First-principles data

At the DFT (r2SCAN) level, Co2Pd6Ni [Fmmm, No. 69] (+1.5% (001) biaxial strain) shows a V/N of 14.0 Å^3/atom.
At the PET-OMAD-S (machine-learned potential) level, hexagonal C40 titanium disilicide shows a V/N of 13.8 Å^3/atom. Measurements on TiSi2 (Fddd) find a volume of 14.14 Å³/atom (diffraction).
According to PET-OMat-S (machine-learned potential), Ge5MoRh4 [P4/mmm, No. 123] has a V/N of 14.7 Å^3/atom.
At the SevenNet-l3i5 (machine-learned potential) level, Hf2V3N5 [P-6m2, No. 187] shows a V/N of 10.1 Å^3/atom.